| crystal | space group | system | theory | remark | net moment [μB/atom] | expt. |
|---|---|---|---|---|---|---|
| PtNi2 | Cmcm | - | r²SCAN+rVV10 | - | 0.65 | - |
| IrVSb | F-43m | at 2.5 GPa | GGA-PBEsol | - | 0.33 | - |
| MnCs2F5 | P4/mmm | - | r²SCAN+rVV10 | - | 0.00 | - |
| Co3GeAl2 | P4/mmm | - | HSE12 | - | 0.42 | - |
| BiNi2PO7 | Cm | same cell size and shape as Ni2VPO7 | GGA-PBEsol | - | 0.36 | - |
| NbGdO4 | I4_1/amd | same cell size and shape as GdVO4 | GGA-PBEsol | - | 1.17 | - |
| CrRbTeS | Cm | - | HSE12 | - | 0.75 | - |
| LuCo4Au | F-43m | - | r²SCAN+rVV10 | - | 1.07 | - |
| NiCN2 | P-6m2 | at 8 GPa | r²SCAN | - | 0.00 | - |
| RuNO2F6 | Cmmm | at 3 GPa | HSE06+D3(BJ) | - | 0.30 | - |
| ScGd3O | Pm-3m | -2.4% biaxial strain parallel to (001) | GGA-PBEsol | not the ground state | 4.31 | - |
| Pt9NiMn2 | P-3m1 | biaxially strained by +2.4% in the (0001) plane, cell otherwise fixed | WC | - | 0.80 | - |
| Ga4Mn | Im-3m | +2% biaxial strain parallel to (111) | GGA-PBEsol | - | 0.00 | - |
| Mo2VS5Se | P3m1 | - | HSE06+D3(BJ) | - | 0.11 | - |
| EuCuCoP2 | I-4m2 | - | LDA+U | - | 1.38 | - |
| Al2Pt5Gd | I4/mmm | - | HSE | - | 0.89 | - |
| InMn2AgTe4 | I-42m | -1.5% biaxial strain parallel to (001) | r²SCAN | - | 0.00 | - |
| VK2I3F | Immm | - | HSEsol | - | 0.43 | - |
| Cs2NiF5 | P4/mmm | - | HSE | - | 0.00 | - |
| NiLi2O2 | P-3m1 | - | PBE0-1/3 | - | 0.40 | - |
| Rh2Ni3 | Immm | -1.5% biaxial strain in the (100) plane | optB88-vdW | - | 0.21 | - |
| Bi2TmO4Br | P4/mmm | -0.75% biaxial strain parallel to (001) | r²SCAN | - | 0.25 | - |
| InRh2Gd | I4/mmm | - | GGA-PBEsol | - | 1.77 | - |
| Mn2Ge | I4/mmm | - | HSE | - | 2.84 | - |
| SnCoLi2S4 | I-42m | - | AM05 | - | 0.38 | - |
| CuAu-I-type NiMn | - | - | HSE | - | 2.50 | - |
| Y6Co4NiPd | I4/mmm | -2.4% uniaxial strain along [100] | r²SCAN | - | 0.19 | - |
| Ta2TiCN2 | P3m1 | same cell size and shape as TiW2CN2 | mBEEF | - | 0.11 | - |
| VGeO4 | I-4 | -3% uniaxial strain parallel to [001] | HISS | - | 0.17 | - |
| GaGd3O | Pm-3m | -3.6% uniaxial strain parallel to [001] | GGA-PBEsol | not the ground state | 4.26 | - |
| SrMn2Sb2 | P-3m1 | +1% biaxial strain in the (0001) plane | HSE | not the ground state; doubtful: it relaxed to a cell whose proportions differ from the given one's by over 8% | 2.00 | - |
| L12 Ni3Pd | Pm-3m | - | WC | - | 0.61 | Ni0.75Pd0.25 (alloy, Fm-3m): saturation moment per atom 0.59 μB |